Simulation summary

[LDA] tetragonal Ni₂Co (space group I4/mmm, tetragonal), -0.5% equibiaxial strain in (001): magnetization M = 1.01 μ_B/atom
[LDA] TaSnSSe3 (space group P3m1) (remark: doubtful: it includes the strain energy of another functional's geometry): ΔE_f = -0.48 eV per atom
[GFN1-xTB (tight binding)] Si7C (space group Pmm2), +2.4% uniaxial strain along [010]: atomic volume = 19.0 Å^3/atom
[LMBJ] cubic GaAuHf (space group F4̄3m, cubic): effective mass of electrons = 0.42 m_e
[PET-OMat-S+D3(BJ) (machine-learned potential)] rhombohedral ordered InSbS₁.₅Se₁.₅ (space group R3m, rhombohedral), +2% equibiaxial strain in (0001): atomic volume = 24.7 Å^3/atom
[PET-MAD-S 1.6 (machine-learned potential)] tetragonal Pd₂SrP₄ (space group I4/mmm, tetragonal): bulk modulus B = 93 GPa
[r²SCAN] trigonal V₄Ba₅O₁₅ (space group P3̄m1, trigonal), at the lattice parameters of Ba₅Nb₄O₁₅: mean nearest-neighbour distance = 2.022 Å, average V-site bond length (first coordination sphere) = 1.869 Å
[GAM] trigonal ordered In₀.₂₅Ga₀.₇₅As₀.₂₅Sb₀.₇₅ (space group P3m1, trigonal), at the lattice parameters of InGa₃PSb₃: electronic density of states near the Fermi level (within about 0.2 eV) = 0.061 states/eV per atom
[HSE06+D3(BJ)] AgH4WNS4 (space group I-4) (remark: without LO-TO splitting): top zone-centre optical mode = 3409 cm-1
[LAK] monoclinic Mg₄GeTe₃S₂ (space group Cm, monoclinic): harmonic mean of the directional hole effective masses = 0.120 m_e
[r²SCAN] orthorhombic ordered In₀.₅Al₀.₅P₀.₅As₀.₅ (space group Pmm2, orthorhombic), +3% equibiaxial strain in (001): lowest zone-center optical phonon frequency (negative if imaginary) = 88.85 cm-1, average lattice thermal conductivity at room temperature = 28.50 W/(m K), orientation-averaged phonon thermal conductivity at room temperature for isotopically pure material = 28.58 W/(m K)
[HSE06] tetragonal Rh₃Ti₅ (space group P4/mmm, tetragonal): electronic density of states near the Fermi level (within about 0.2 eV) = 0.457 states/eV per atom
[PET-OMat-S (machine-learned potential)] tetragonal GaAuCoTi (space group I4̄m2, tetragonal), at 4 gigapascals (remark: doubtful: it relaxed to a cell whose proportions differ from the given one's by over 8%): lowest zone-center optical phonon frequency (negative if imaginary) = 95.37 cm-1
[PBEsol] GaB2NSb2 (space group P3m1): electronic density of states near the Fermi level (within about 0.2 eV) = 0.086 states/eV per atom, Hill-averaged shear modulus G_H = 68.11 GPa, Young's modulus (Voigt–Reuss–Hill average) = 167.7 GPa, elastic modulus C11 = 205.3 GPa, elastic modulus C12 = 62.40 GPa, elastic modulus C13 = 38.68 GPa
[PBEsol] hexagonal SnNi₂Sb (space group P6̄m2, hexagonal): electrical resistivity at 300 K = 7.6 μΩ cm
[SevenNet-0+D3(BJ) (machine-learned potential)] InGa4P3As2 (space group R3m): elastic modulus C44 = 21.98 GPa, isotropic Poisson ratio (VRH) = 0.338, Vickers hardness (empirical model) = 3.857 GPa, polycrystalline P-wave velocity = 4.671 km/s, polycrystalline shear wave velocity = 2.312 km/s, elastic-constant Debye temperature T_D = 275.3 K
[PBEsol] tetragonal HfRu₂Si (space group P4/mmm, tetragonal): elastic-constant Debye temperature T_D = 435.4 K
[rVV10] trigonal TaZr₂Se₄Te₂ (space group P3m1, trigonal): bulk modulus B = 35 GPa
[LDA+U] ErHBr2 (space group P63/mmc): maximum site-projected spin moment = 2.949 Bohr magnetons
[PBEsol] tetragonal VWTa₄ (space group P4/mmm, tetragonal): electronic density of states near the Fermi level (within about 0.2 eV) = 1.195 states/eV per atom, Hill-averaged shear modulus G_H = 64.96 GPa, Young's modulus (Voigt–Reuss–Hill average) = 177.4 GPa, elastic modulus C11 = 329.6 GPa, elastic modulus C12 = 160.4 GPa, elastic modulus C13 = 169.5 GPa
[BEEF-vdW] Hf4SnS6Se4 (space group P3m1): effective mass of electrons = 0.57 m_e
[r²SCAN] A15 V3Ge (space group Pm-3n): atomic volume = 13.3 Å^3/atom [expt.: volume 13.61 Å³/atom (diffraction)]
[MACE-MPA-0 (machine-learned potential)] cubic AlPtIrMn (space group F4̄3m, cubic): lowest zone-center optical phonon frequency (negative if imaginary) = 120.0 cm-1
[PBEsol] monoclinic HgSb₂S₄ (space group C2/m, monoclinic): atomic volume = 24.2 Å^3/atom